First-principles data

| formula | symmetry | system | functional | remark | result | measured |
|---|---|---|---|---|---|---|
| rhombohedral ScBi2AlO6 | R3 | - | PBEsol | - | calculated direct gap Eg,dir 2.943 eV | - |
| V6AuSi | Pm-3 | - | LDA | - | electronic DOS in a window of about ±0.2 eV centered on the Fermi energy 1.840 states/eV per atom; maximum atom-resolved spin moment 0.000 μ_B | - |
| monoclinic ordered Sn0.5Ge0.5O2 | P2/c | -3.6% biaxial strain in the (100) plane, other dimensions held | PBEsol | without LO-TO splitting | highest-frequency Γ mode without LO–TO splitting 838 cm⁻¹ | - |
| Ba2ZrTiO6 | Fm-3m | -1.5% uniaxial strain along [110] | AM05 | - | calculated direct gap Eg,dir 2.241 eV | - |
| wurtzite indium arsenide | - | +0.75% shear strain between [1-100] and [11-20] | LDA | - | wavenumber of the lowest-lying optical phonon at the Brillouin zone centre (negative if imaginary) 37.28 cm⁻¹ | - |
| orthorhombic Li4MoCrO8 | Amm2 | -2.4% uniaxial strain along [010] | MACE-MPA-0 (machine-learned potential) | - | average volume per atom 11.7 Å³/atom | - |
| zinc-blende cadmium telluride | - | +1% biaxial strain in the (110) plane, other dimensions held | PBEsol | - | ΔE vs. the undeformed cell 1.609 meV/atom; mean biaxial stress (tension positive) 0.907 GPa | - |
| monoclinic MnSbSe2I | C2/m | - | MACE-MPA-0 (machine-learned potential) | - | average volume per atom 28.2 Å³/atom | volume 27.15 Å³/atom (153 K, diffraction) |
| rhombohedral ordered HgS0.5Te0.5 | R3m | - | PBEsol | - | electronic DOS in a window of about ±0.2 eV centered on the Fermi energy 0.085 states/eV per atom; shear modulus (VRH average) 13.24 GPa; modulus of elasticity (Hill average) 36.37 GPa; elastic modulus C11 69.67 GPa; elastic modulus C12 36.75 GPa; elastic modulus C13 34.87 GPa | - |
| monoclinic Li4HgGeO4 | C2/m | at 3 GPa | SevenNet-0 (machine-learned potential) | - | average volume per atom 10.8 Å³/atom | - |
| tetragonal ordered CsPbCl1.5I1.5 | P-4m2 | - | HSE06@PBE | - | calculated direct gap Eg,dir 1.974 eV | - |
| trigonal ordered Ga0.5Al0.5N | P3m1 | -0.5% biaxial strain in the (0001) plane | GW (G0W0 from PBEsol) | - | calculated direct gap Eg,dir 4.328 eV | - |
| orthorhombic HfTi2VO8 | Pmmm | - | revTPSS | doubtful | electronic DOS in a window of about ±0.4 eV centered on the Fermi energy 0.174 states/eV per atom; DOS spin polarization near EF 93.68 % | - |
| LaTaO4 | Cmc21 | -3.6% biaxial strain in the (001) plane, other dimensions held | PBE0@PBE | - | calculated direct gap Eg,dir 6.093 eV | - |
| Nb2S3Se | P3m1 | at 1.5 GPa | PBE+D3(BJ) | - | electronic DOS in a window of about ±0.2 eV centered on the Fermi energy 0.872 states/eV per atom | - |
| cubic Be3Mn | Pm-3m | - | PET-OMat-S (machine-learned potential) | without LO-TO splitting | highest-frequency Γ mode without LO–TO splitting 580 cm⁻¹ | - |